Formula & Symmetry & Case & Theory & Remark & Result & lab value \\
\hline
GaAl2Zr6C3 & C2/m & - & DFT (r2SCAN) & - & electronic DOS in a window of about ±0.4 eV centered on the Fermi energy 0.352 states/eV per atom & - \\
Sr3BaH4As4 & Imm2 & - & DFT-LDA & - & computed E_g 0.65 eV & - \\
Sc2N & R-3m & - & PET-OMat-S (machine-learned potential) & - & lowest q = 0 optical phonon frequency ν_opt (minus sign if imaginary) 207.6 1/cm & - \\
SnSiGe2 & R3m & -1.5% biaxial strain in the (0001) plane & SevenNet-l3i5 (machine-learned potential) & - & E_strained − E_unstrained 4.117 meV/atom; average in-plane normal stress (+ tensile, − compressive) -1.769 GPa & - \\
SrFe2S4 & I4/m & - & TASK & - & computed lowest direct bandgap 2.074 eV & - \\
WMoRu3Rh3 & Amm2 & - & r²SCAN+SOC & - & ΔE_f -0.19 eV/atom & - \\
Al2GaAs3 & C222 & - & DFT (PBEsol) & - & volume per atom 22.9 A^3/atom & - \\
AgAlO2 & P3m1 & - & DFT (r2SCAN) & without LO-TO splitting & highest phonon wavenumber at q = 0 (without LO–TO splitting) 681 1/cm & AgAlO2 (3-layer polytype, R-3m): highest zone-centre phonon = 711 cm⁻¹ (powder, Raman) \\
Zn3CdSiO6 & R3m & - & PBEsol0+SOC & - & volume per atom 11.0 A^3/atom & - \\
MgTiCu2Ga2 & P-3m1 & - & PET-OMAD-S (machine-learned potential) & without LO-TO splitting & highest phonon wavenumber at q = 0 (without LO–TO splitting) 295 1/cm & - \\
Li3NaTe2 & P-4m2 & - & DFT (PBEsol) & - & directionally averaged hole effective mass (harmonic mean) 0.528 m₀; Voigt–Reuss–Hill shear modulus 14.45 GPa; polycrystalline Young's modulus (Hill) 36.39 GPa; C11 46.19 GPa; C12 13.32 GPa & - \\
NiSi & Fm-3m & - & hybrid DFT (HSE06) & - & computed E_g 0.00 eV & NiSi (Pnma): band gap = 0 eV (metallic, no gap) \\
MgSeO4 & I-4 & - & DFT (r2SCAN) & without LO-TO splitting & highest phonon wavenumber at q = 0 (without LO–TO splitting) 912 1/cm & - \\
Ti3NiN & Cmcm & - & DFT (r2SCAN) & - & volume per atom 12.7 A^3/atom & - \\
K2RbH2F & I4/mmm & - & hybrid DFT (HSE06) & - & computed lowest direct bandgap 4.947 eV & - \\
YLaTe2F2 & P2/m & - & DFT-LDA & doubtful: it includes the strain energy of another functional's geometry & ΔE_f -2.66 eV/atom & - \\
AgSr2LiP2 & P-6m2 & - & r²SCAN+D4 & - & CBM effective mass 0.41 m₀ & - \\
SnSi3 & Cm & on the lattice of GeSi3 & DFT (r2SCAN) & - & lowest q = 0 optical phonon frequency ν_opt (minus sign if imaginary) 43.15 1/cm & - \\
Ti4Bi2O11 & C2/m & +1% uniaxial strain along [010], other dimensions held & PET-OMAD-S (machine-learned potential) & - & lowest q = 0 optical phonon frequency ν_opt (minus sign if imaginary) -43.91 1/cm & - \\
Sc2HfSe4 & Cmmm & - & PET-OMat-S (machine-learned potential) & - & Voigt–Reuss–Hill shear modulus 40.93 GPa; polycrystalline Young's modulus (Hill) 101.1 GPa; Hill-averaged Poisson ratio 0.235; longitudinal sound velocity v_l (polycrystalline) 4.392 km/s; S-wave velocity of the polycrystalline material 2.585 km/s; Debye temperature from elastic constants 301.5 K & - \\
Al2CuNi & R3m & - & PET-OMat-S (machine-learned potential) & - & ΔE_f -0.29 eV/atom & - \\
AlSrNaH6 & F-43m & +4.5% shear strain between [001] and [110] & DFT (PBEsol) & - & E_strained − E_unstrained 1.851 meV/atom; shear component of the stress tensor 1.213 GPa & - \\
Ca3PBr3 & Pm-3m & -1% uniaxial strain along [001] & DFT (PBEsol) & - & E_strained − E_unstrained 0.906 meV/atom; uniaxial stress (tension positive) -0.981 GPa & - \\
Hf3C2F & P-3m1 & - & r²SCAN+D3(BJ)-ATM & - & volume per atom 13.2 A^3/atom & - \\